Formula  Symmetry  Theory  Volume [Å³ per atom]  measured
Ba2Bi2Zn  Pmmn  r²SCAN  38.4  Ba2Bi2Zn (Ibam): volume = 36.96 Å³/atom (200 K, diffraction)